First-principles data

## magnesium palladium telluride MgPd7Te2 (No. 139), neutral Pd-site vacancy (V_Pd) (8-fold site), calculated in a cell of 30 atoms
r2SCAN meta-GGA results
mean outward shift of the defect site's first shell of neighbours: -0.028 Å
largest shift of a host atom: 0.072 Å

## As3 Ge1 Pd4 Sr2 (No. 115), neutral Sr-site vacancy (V_Sr), 30-atom supercell, referenced to the pure elements
PET-OMat-S (machine-learned potential) results
formation energy: 3.42 eV

## intermetallic Ta2Pd9Ni (No. 123), neutral Ni-site vacancy (V_Ni), 48-atom supercell, referenced to the pure elements
r2SCAN+rVV10 results
remark: doubtful: it includes the strain energy of another functional's geometry
formation energy: 0.60 eV

## Cr1 O8 Sb1 Sc2 (No. 65), Ca substitutional on Sc (Ca_Sc), 1/8 substitution
DFT (PBEsol) results
remark: doubtful: the moment doesn't fit the electron count, so bands are partly filled on this k-mesh
net spin moment of the cell: 3.184 μB
largest spin moment on one atom: 0.884 μB

## Ga3 In1 N2 Sb2(11-20) slab (No. 160), 3.8 Å slab
HSE06 hybrid DFT results
calculated smallest direct gap: 2.118 eV

## indium gallium aluminum selenide InGa4Al3Se8 (No. 156), neutral In-on-Ga antisite defect (In_Ga) (site 1 of 4), calculated in a cell of 64 atoms
DD-RSH-CAM results
calculated widest gap near the Fermi level: 2.127 eV
calculated gap between filled and empty levels: 2.127 eV

## titanium tin oxide TiSn7O16 (No. 5)
DFT (PBEsol) results
energy of mixing from TiO2 and SnO2 in the Pbcn structure: 8.577 meV/atom

## YSb4Te7 (P-3m1), Si substituting for Sb (6-fold site), 1 in 12
DFT (PBEsol) results
remark: doubtful: it includes the strain energy of another functional's geometry
substitution energy: 0.24 eV

## barium tungsten oxide Ba2WO5 (No. 62), Cs substitutional on Ba (Cs_Ba) (site 1 of 2), 1/8 substitution
DD-r2SCANH results
calculated widest gap near the Fermi level: 3.456 eV
calculated gap between filled and empty levels: 0.984 eV
net spin moment of the cell: 1 μB
largest spin moment on one atom: 0.357 μB
lab value: undoped Ba2WO5 (Pnma): band gap = 3.9 eV (powder, UV-vis diffuse reflectance)

## tin sulfide SnS (No. 129), (100) facet, 10.4 Å slab
r2SCAN meta-GGA results
ionization energy: 5.01 eV
lab value: SnS (Pnma): ionisation energy = 4.71 eV (single crystal, (100) face, XPS valence band edge and secondary electron cutoff)

## intermetallic BaZnAl3(100) slab (No. 119), 8.9 Å slab
DFT (PBEsol) results
density of states within about 0.2 eV of the Fermi level: 0.555 states/eV per atom

## BaSn2Te3 (P-1), (010) surface, 7.0 Å film
HSE06 hybrid DFT results
calculated band gap: 0.83 eV

## La6 N6 Ni4 P1 Sb3 (No. 38)
HSE06 hybrid DFT results
volume: 17.5 Å³ per atom

## hafnium zirconium tantalum sulfide Hf2ZrTaS8 (No. 8), As substitutional on S (As_S) (site 6 of 8), 1/16 substitution
r2SCAN+rVV10 results
substitution energy: 1.91 eV

## niobium tungsten aluminum carbide Nb2WAlC2 (No. 186), Fe substitutional on Al (Fe_Al), 1/8 substitution
r2SCAN meta-GGA results
remark: doubtful
substitution energy: 0.94 eV

## vanadium selenide VSe5 (No. 63), nanosheet, 2L
rVV10 results
remark: doubtful: the k-mesh, or the interpolation on it, may be too coarse
density of states within about 0.2 eV of the Fermi level: 0.128 states/eV per atom

## hafnium niobium nitride HfNb4N5 (No. 87)
HSE06 hybrid DFT results
density of states within about 0.4 eV of the Fermi level: 0.253 states/eV per atom

## intermetallic NbCo (No. 62)
r2SCAN meta-GGA results
volume: 14.2 Å³ per atom

## S2 Te1 Zn3(11-20) slab (No. 156), 4.0 Å slab
optB88-vdW results
ionization energy: 6.06 eV

## As1 N5 Ta1 Zr5 (No. 1), distant dopant pair
optB86b-vdW results
density of states within about 0.4 eV of the Fermi level: 0.374 states/eV per atom

## magnesium scandium selenide Mg4ScSe5 (No. 139), (110) facet, 10.8 Å slab
DFT (PBEsol) results
density of states within about 0.2 eV of the Fermi level: 0.313 states/eV per atom

## magnesium zinc oxide MgZn3O4 (No. 12), (001) facet, 11.1 Å slab
r2SCAN meta-GGA results
ionization energy: 6.04 eV

## Fe1 I1 O6 Sr1(11-20) slab (No. 149), 5.2 Å slab
DFT (PBEsol) results
remark: not the ground state; doubtful
surface energy: 0.27 J/m²

## Cd3 S2 Se2 Zn1(010) slab (No. 38), 5.3 Å slab
HSE06 hybrid DFT results
calculated band gap: 1.96 eV

## β-Sr2SiO4 (No. 14), Ge substitutional on O (Ge_O) (site 3 of 4), 1/16 substitution
DD-RSH-CAM results
calculated widest gap near the Fermi level: 3.660 eV
calculated gap between filled and empty levels: 3.660 eV

## uranium iridium germanide UIr2Ge2 (No. 129), (100) facet, 8.3 Å slab
vdW-DF2 results
remark: not the ground state
work function: 4.54 eV

## As1 Cd4 Cs2 Rb2 Sb3 (No. 107)
DFT (PBEsol) results
formation energy: -0.39 eV per atom

## Ba1 Be1 H1 P1(11-20) slab (No. 156), 6.0 Å slab
DFT (PBEsol) results
electron affinity: 2.79 eV

## calcium bismuth oxide Ca5Bi2O2 (No. 123)
SevenNet-0 (machine-learned potential) results
shear modulus (Hill average): 23.34 GPa
Young's modulus (Hill average): 60.35 GPa
elastic constant C11: 71.13 GPa
elastic constant C12: 48.42 GPa
elastic constant C13: 29.97 GPa
elastic constant C33: 78.64 GPa

## palladium indium sulfide Pd3In2S2 (No. 166), neutral O at an interstitial site (O_i), 28-atom supercell, referenced to the pure elements
HSE06 hybrid DFT results
remark: doubtful: it includes the strain energy of another functional's geometry
formation energy: 0.02 eV

## Nb2AlC MAX phase (P63/mmc), La substituting for Nb, 1 in 16
mBEEF results
remark: doubtful: it includes the strain energy of another functional's geometry
substitution energy: 3.02 eV

## intermetallic AuAg4In (No. 156)
HSE06 hybrid DFT results
calculated band gap: 0.00 eV